DFT results

Crystal & Symmetry & Case & Functional & Remark & Result & measured \\
\hline
Chevrel-phase Mo3Te4(10-11) slab & - & - & RPBE & - & O adsorption energy (RPBE) 0.55 eV; C adsorption energy (RPBE) 3.71 eV; difference in energy of adsorption (C minus O) at the GGA-RPBE level 3.16 eV & - \\
NaAc3CdO6 & R3m & - & DFT-r2SCAN & - & volume 17.6 A^3/atom & - \\
C6Nb4V3 & R3 & - & DFT-r2SCAN & - & G-modulus 166 GPa; elastic modulus 405 GPa & - \\
NiPt2Ag & R-3m & - & DFT-r2SCAN & - & magnetic moment per atom 0.00 μB/atom & - \\
ordered Ca2Ge0.5Si0.5(100) slab & P2_1/m & - & DFT-r2SCAN & - & NH3 adsorption energy ΔE_ads in the molecular state from r2SCAN -0.84 eV & - \\
Bi4O13PdS2 & P-4 & - & DFT-r2SCAN & - & incompressibility 22 GPa & - \\
VSi4 & C222 & - & DFT-r2SCAN & - & magnetic moment per atom 0.00 μB/atom & - \\
Cr2F12Mg3 & P-42_1m & - & DFT-r2SCAN & - & magnetic moment per atom 0.00 μB/atom & - \\
barium ferrate(VI) & Pnma & compare: mixture & BEEF-vdW against the same mixture relaxed again & - & reaction energy for formation from competing phases with the BEEF-vdW functional -137 meV atom⁻¹ & - \\
Li2NbO4Ta & Amm2 & - & r2SCAN+rVV10 & - & heat of formation -2.65 eV/atom & - \\
N6Ta3Y & P2_1/m & neutral missing tantalum atom, Ta-rich & DFT-r2SCAN & - & energy of formation 7.27 eV & - \\
Bi6O8S & R-3 & - & DFT-r2SCAN & - & magnetic moment per atom 0.00 μB/atom & - \\
breithauptite (NiSb) & P63/mmc & - & DFT-r2SCAN & - & volume 17.1 A^3/atom & volume = 17.22 Å³/atom (diffraction) \\
magnesium indium telluride & R-3m & - & r2SCAN+rVV10 & - & Wulff shape elongation 1; degree of flatness of the equilibrium particle shape 3.04; largest {hkl} Wulff area fraction 63 %; Wulff-shape surface energy Σγ_hkl A_hkl/ΣA_hkl 0.23 J m-2; formation energy ΔEf for a 5 nm crystallite -0.515 eV/atom & - \\
RaTiO3 & P4mm & (112) surface & r2SCAN+rVV10 & may be polar & γ_surf 1.34 J m-2 & - \\
Cu2O11Te2W4 & Cmcm & neutral missing oxygen atom & DFT-r2SCAN & - & change in total cell magnetization due to one vacancy 0.00 Bohr magnetons & - \\